Hf2NiSi2 in C2/m; r²SCAN; density of electronic states g(E) within roughly 0.2 eV on either side of the Fermi level: 0.512 states/eV per atom; Voigt–Reuss–Hill shear modulus: 91.02 GPa; E_VRH: 232.8 GPa; ν_VRH: 0.279; aggregate compressional wave velocity VP: 5.411 km s⁻¹; polycrystalline shear wave velocity: 2.996 km s⁻¹
V₂ReS₆ in Cm, no. 8; vdW-DF-cx; density of electronic states g(E) within roughly 0.2 eV on either side of the Fermi level: 0.432 states/eV per atom
Zr3NO in R-3, +3.38% shear strain between [1-100] and [0001]; r²SCAN; density of electronic states g(E) within roughly 0.2 eV on either side of the Fermi level: 0.451 states/eV per atom; total energy per atom referenced to zero strain: 5.569 meV atom⁻¹; shear component of the stress tensor: 3.622 GPa
La₃Zn₂Hg₄ in C2/m, no. 12, lattice fixed to that of La₃Zn₂In₄; vdW-DF2; density of electronic states g(E) within roughly 0.2 eV on either side of the Fermi level: 1.002 states/eV per atom
Ti₃TaMg₂C₂ in P3m1, no. 156; GGA-PBEsol; density of electronic states g(E) within roughly 0.2 eV on either side of the Fermi level: 0.785 states/eV per atom; Voigt–Reuss–Hill shear modulus: 57.53 GPa; E_VRH: 147.1 GPa; c11: 239.8 GPa; c12: 52.10 GPa; c13: 57.56 GPa
LaCu5 in F-43m, on the lattice of LaAg5; optB86b-vdW; density of electronic states g(E) within roughly 0.2 eV on either side of the Fermi level: 0.743 states/eV per atom
Fe₄IrPdGe₂ in P4̄m2, no. 115; r²SCAN; density of electronic states g(E) within roughly 0.2 eV on either side of the Fermi level: 0.428 states/eV per atom; spin polarisation near the Fermi level: -3.81 %; maximum atom-resolved spin moment: 2.866 μ_B
CaPdPO₆ in P312, no. 149; TM (remark: doubtful: the average over energy may be far from the value at the Fermi level itself, and can even change the other way); density of electronic states g(E) within roughly 0.2 eV on either side of the Fermi level: 0.683 states/eV per atom
NbSnS2Se2 in P-3m1; vdW-DF-cx; density of electronic states g(E) within roughly 0.2 eV on either side of the Fermi level: 0.380 states/eV per atom
RbMnBi in P4/nmm, no. 129; LDA (remark: not the ground state); density of electronic states g(E) within roughly 0.2 eV on either side of the Fermi level: 0.816 states/eV per atom; spin polarisation near the Fermi level: -32.76 %; maximum atom-resolved spin moment: 3.880 μ_B; vs measured: ordered moment = 4.24 μB (powder, for Mn, 4.2 K, neutron diffraction)
Sc₄AgNi₂Zn in R3̄m, no. 166; WC; density of electronic states g(E) within roughly 0.2 eV on either side of the Fermi level: 0.763 states/eV per atom
CsCl-type TiAu, under 5 GPa pressure; r2SCAN+rVV10; density of electronic states g(E) within roughly 0.2 eV on either side of the Fermi level: 0.777 states/eV per atom; Fermi velocity averaged over the Fermi surface: 3.603 10⁵ m/s; spin polarisation near the Fermi level: 20.64 %; maximum atom-resolved spin moment: 0.859 μ_B; vs measured: TiAu (orthorhombic Pmma) at ambient pressure: ordered moment = 0.15 μB (for Ti, neutron diffraction)